DFT results

SOGGA predicts that K5H4Cl (space group Immm) has a heat of formation of -0.52 eV/atom.
hybrid DFT (HSE06) gives Fe4RuTa (space group F-43m, #216) (remark: doubtful) a V/N of 13.5 Å³/atom.
DFT (r2SCAN) predicts that Y6C3Se2S (space group C2/m) (+1.5% biaxial strain in the (001) plane, other dimensions held) has a strain energy Es of 7.047 meV per atom and a mean in-plane stress σ∥ (positive = tensile) of 3.690 GPa.
r2SCAN0 predicts that KLi2O4V (space group I-42m, #121) has a calculated min. direct gap of 6.746 eV.
DFT (PBEsol) gives scheelite-type RbTcO4 (space group I41/a) a V/N of 18.5 Å³/atom. Experiment gives RbTcO4 (I41/a) a volume of 18.70 Å³/atom (diffraction).
WC predicts that As3Ga2In3P2 (space group C2, #5) (remark: doubtful: it includes the strain energy of another functional's geometry) has a heat of formation of -0.25 eV/atom.
rMS-RPBEl predicts that Mg2SiGeSe6 (space group R3) has an electron band mass of 0.10 m0.
DD-RSH-CAM gives MgO2Zn (space group R3m, #160) (at a pressure of 5 GPa) a calculated bandgap energy of 5.18 eV. Experimentally, MgO2Zn (alloy, P63mc) has a band gap of 4.5 eV (film).
DFT (r2SCAN) gives full-Heusler HfInPd2 an electronic DOS in a window of about ±0.2 eV centered on the Fermi energy of 0.552 states/eV per atom and an average Fermi velocity of 4.877 10⁵ m/s.
DFT (r2SCAN) gives Cd5MgS4SeTe (space group Pm, #6) a V/N of 27.0 Å³/atom.
WC predicts that defect chalcopyrite magnesium gallium selenide has a heat of formation of -0.79 eV/atom.
DFT (PBEsol) predicts that AlBiCu2O6 (space group R3, #146) has an electronic DOS in a window of about ±0.2 eV centered on the Fermi energy of 0.510 states/eV per atom, a spin polarization P close to the Fermi level of -94.65 % and a largest atomic spin magnetic moment of 0.632 μB.
DFT (r2SCAN) predicts that F6PbRb2Zn (space group Fm-3m, #225) (at a pressure of 2.5 GPa) has a calculated bandgap energy of 4.47 eV.
r2SCAN+D3(BJ) predicts that CdHgO4V (space group Cm, #8) has a largest atomic spin magnetic moment of 0.804 μB.
DFT (PBEsol) predicts that Co2AlGe (space group P4/mmm) has a V/N of 11.4 Å³/atom.
AM05 predicts that VCoGe (space group P63/mmc) (remark: doubtful: the average over energy may be far from the value at the Fermi level itself, and can even change the other way) has an electronic DOS in a window of about ±0.2 eV centered on the Fermi energy of 1.044 states/eV per atom.
DFT (PBEsol) gives CuGaSn (space group Fmmm, #69) a polycrystalline longitudinal elastic wave velocity vl of 3.601 km s⁻¹, an aggregate shear-wave velocity VS of 1.433 km s⁻¹ and a Debye temperature from elastic wave velocities of 185.6 K.
DFT (r2SCAN) gives Cs2SrCd2S4 (space group C2/m) a hole conductivity effective mass (directional harmonic mean) of 1.061 m0.
DFT (PBEsol) gives omega-titanium ([1-100] axis strained uniaxially by +1.2%) a V/N of 16.6 Å³/atom. In experiments on unstrained Ti (P63/mmc), the volume is 17.66 Å³/atom (diffraction).
r2SCAN+D3(BJ) gives ZrZn (space group P4/mmm) an electronic DOS in a window of about ±0.2 eV centered on the Fermi energy of 0.234 states/eV per atom.
SCAN+rVV10 gives Be (space group P63/mmc) an electronic DOS in a window of about ±0.2 eV centered on the Fermi energy of 0.063 states/eV per atom, a direction-averaged Drude plasma frequency of 5.759 eV, an in-plane Drude plasma frequency of 6.079 eV, a Drude ħω_p (c-axis component) of 5.058 eV, an orientation-averaged ρλ product of 19.68 10⁻¹⁶ Ω m² and a basal-plane ρλ of 18.22 10⁻¹⁶ Ω m².
SOGGA gives Rh3Ta (space group P6_3/mmc, #194) (remark: without LO-TO splitting) a highest optical phonon frequency at Γ of 260 cm-1.
DFT (PBEsol) gives MnPd2In (space group Fm-3m) a total magnetic moment per atom of 1.05 μB per atom.
DFT-LDA predicts that BaP2Zr (space group R-3m, #166) (remark: without LO-TO splitting) has a highest optical phonon frequency at Γ of 317 cm-1.
hybrid DFT (HSE06) gives orthorhombic lanthanum cuprate a calculated bandgap energy of 0.00 eV.
r2SCAN+D3(BJ) gives Cl6Cu2Zr (space group R3, #146) a calculated min. direct gap of 1.934 eV.
AM05+U+SOC predicts that NiC2N2SeS (space group Cm) (remark: doubtful) has an electron band mass of 1.58 m0.
DFT (r2SCAN) gives Ge2NbTaZr2 (space group Immm, #71) (-3% (001) biaxial strain) (remark: without LO-TO splitting) a highest optical phonon frequency at Γ of 300 cm-1.
hybrid DFT (HSE06) gives LiNaS4Ta2 (space group P-3m1, #164) (-0.5% (0001) biaxial strain) (remark: without LO-TO splitting) a highest optical phonon frequency at Γ of 436 cm-1.
DFT (r2SCAN) gives ZrRh5 (space group P2/m) an electronic DOS in a window of about ±0.4 eV centered on the Fermi energy of 1.034 states/eV per atom.
r2SCAN+rVV10 gives HgSnSe (space group Cmme) (+2% biaxial strain in the (001) plane) a length of lattice vector a of 6.029 Å, a unit-cell parameter b of 6.127 Å, a cell parameter along the c axis of 8.903 Å, a density of 8.044 g cm⁻³, an average nearest-neighbour interatomic distance of 2.836 Å and a minimum first-shell distance around Hg of 3.015 Å.
hybrid DFT (HSE06) gives As2SSc3 (space group P-3m1, #164) (+2.4% (0001) biaxial strain) a calculated bandgap energy of 0.00 eV.